First-principles data

[HSE06 hybrid DFT] AlSb, neutral V_{Sb} defect, cell size N_atoms = 32: largest spin moment on one atom = 0.046 μB
[r2SCAN meta-GGA] cubic Laves phase HfZn₂, Mo_{Hf} defect, on 1 of 8 sublattice sites: substitution energy = 0.27 eV
[r2SCAN meta-GGA] CoNi₂Si₆ (space group C2/m), neutral Si_{Co} defect, cell size N_atoms = 36: density of states within about 0.4 eV of the Fermi level = 0.245 states/eV per atom
[HSEsol] WMoS₂Se₂ (space group P3m1), neutral V_{S} defect (next to 3 W), biaxially strained by -1.5% in the (0001) plane, cell of 24 atoms: computed widest gap near the Fermi level = 1.073 eV, computed gap between filled and empty levels = 1.073 eV; vs measured: WMoS2Se2 (alloy, P63/mmc): optical gap 1.74 eV (nanostructure, UV-Vis absorbance)
[r2SCAN meta-GGA] Zr2CSn MAX phase (space group P63/mmc), Ga substituting for Sn, 12.5% Ga: density of states within about 0.4 eV of the Fermi level = 0.357 states/eV per atom
[PBE+D4] SrLa, (112̄0)-oriented slab, thickness ≈ 12 Å, Ba substituted for the outermost Sr: density of states within about 0.2 eV of the Fermi level = 2.078 states/eV per atom
[DFT (PBEsol)] WZ AlAs, neutral Cuᵢ defect, cell size N_atoms = 36: largest shift of a host atom = 0.074 Å
[DFT (PBEsol)] In₂GaP₃ (space group P3m1), neutral V_{Ga} defect, cell size N_atoms = 24: mean outward shift of the defect site's first shell of neighbours = -0.164 Å, largest shift of a host atom = 0.497 Å